According to HSEsol, MoPt2-type VPt₂ ((010) plane strained biaxially by -2.25%) has a calculated band gap of 0.00 eV.
According to BLYP, WPt in Pmma has a calculated band gap of 0.00 eV.
According to HSE06, InCrO₂ in R3̄m ((112̄0) plane strained biaxially by +0.5%) (remark: doubtful) has a calculated band gap of 0.72 eV.
According to HSE06, SnHg₄Se₂Te₃ in R3m has a calculated band gap of 0.00 eV.
According to HSE06, Cu2ZrP2 in P-3m1 (on the lattice of Cu2ZrAs2) has a calculated band gap of 0.00 eV.
At the rVV10 level, tin tetrahydride (SnH₄) in C2/c (under 3 GPa) shows a calculated band gap of 3.51 eV.
According to HSE06, AlB₂N₃ in P3m1 (under 5 GPa) has a calculated band gap of 4.39 eV.
According to HSE06+D3, CdI2-type silicon(IV) sulfide in P3̄m1 has a calculated band gap of 2.26 eV.
According to LDA, half-Heusler ZrRhBi has a calculated band gap of 1.01 eV.
According to GW (G0W0 from HSE06), tetragonal PbTiO3 in P4mm (+2% biaxial strain in the (110) plane, other dimensions held) has a calculated band gap of 3.91 eV.
According to HSEsol+SOC, Ta2NbRu in P4/mmm has a calculated band gap of 0.00 eV.
At the r²SCAN level, Cd₂SnSiAs₄ in I4̄2m (uniaxial [100] strain of +2.4%) shows a calculated band gap of 0.00 eV.
At the SCAN level, Sr₃PtO₄ in I4/mmm shows a calculated band gap of 2.39 eV.
According to HSE06, Nb₂Se₃ in P2₁/m has a calculated band gap of 0.00 eV. In experiments on Nb2Se3 (P21/m), the band gap is 0 eV (a metal, no gap).
At the evGW0@r²SCAN level, CdGaAlSe₃Te in P1 shows a calculated band gap of 2.95 eV.
At the r²SCAN+rVV10 level, rhenium nitride tetrachloride (ReNCl₄) in I4 (under 4 GPa) shows a calculated band gap of 0.96 eV.
According to PBEsol, alpha-bismuth trioxide ((001) plane strained biaxially by -0.8%) has a calculated band gap of 2.16 eV. Experimentally, unstrained Bi2O3 (α, monoclinic, P21/c) has a band gap of 2.8 eV.
At the DSH level, K₂ThSnS₄ in P2/m shows a calculated band gap of 2.36 eV.
At the N12-SX level, ZnHfO₃ in R3̄ shows a calculated band gap of 5.95 eV.
According to r²SCAN, HfSiO4 in I41/amd (+1.5% uniaxial strain along [001]) has a calculated band gap of 5.97 eV. When unstrained HfSiO4 (amorphous) is measured, the band gap is 6.0 eV.
According to LAK, molybdenum(IV) oxide (MoO₂) in P4₂/mnm (at the lattice parameters of VO₂) has a calculated band gap of 0.00 eV.
At the r²SCAN+D3(BJ) level, ordered Sr₀.₂₅Ca₀.₇₅S in P4/mmm shows a calculated band gap of 2.79 eV.
At the HSE06 level, Pd₃Cu in P6₃/mmc shows a calculated band gap of 0.00 eV.
At the HSE06 level, chalcopyrite copper gallium selenide shows a calculated band gap of 1.36 eV. Measurements on it find a band gap of 1.73 eV (chalcopyrite, low temperature).